First-principles data

According to PET-OMat-S (machine-learned potential), trigonal MnSiSb$_2$ [P3m1, trigonal] has a mean atomic volume of 28.8 A^3/atom. At the PET-MAD-S 1.6 (machine-learned potential) level, Na4Ag3AuTe2Se2 [Fmm2] shows a mean atomic volume of 23.7 A^3/atom. According to r2SCAN meta-GGA, rhombohedral LuIn$_3$Al$_4$O$_{12}$ [R3, rhombohedral] has a mean atomic volume of 10.2 A^3/atom. According to MACE-MPA-0 (machine-learned potential), monoclinic ordered Ta$_{0.5}$Nb$_{0.5}$P [Pc, monoclinic] has a mean atomic volume of 15.5 A^3/atom. According to DFT (PBEsol), cubic Ag$_3$La [Fm-3m, cubic] has a mean atomic volume of 21.8 A^3/atom. At the PET-OMat-S (machine-learned potential) level, tetragonal NiCuAl [I4mm, tetragonal] shows a mean atomic volume of 12.1 A^3/atom. According to PET-OMat-S (machine-learned potential), Ti4CN [I-4m2] has a mean atomic volume of 13.1 A^3/atom. According to r2SCAN meta-GGA, monoclinic Si$_6$GeC$_2$Sn$_3$ [Cm, monoclinic] has a mean atomic volume of 18.7 A^3/atom. According to DFT (PBE), BaSrHf2O6 [P4/mmm] has a mean atomic volume of 14.5 A^3/atom. According to SevenNet-0 (machine-learned potential), hexagonal Laves phase CaMg$_2$ has a mean atomic volume of 28.4 A^3/atom. Measurements on it find a volume of 28.74 Å³/atom (293 K, diffraction). According to revPBE, tetragonal TiRuGe [P4/nmm, tetragonal] has a mean atomic volume of 16.8 A^3/atom. At the PET-MAD-S 1.6 (machine-learned potential) level, orthorhombic YScInN$_3$ [Imm2, orthorhombic] shows a mean atomic volume of 12.9 A^3/atom.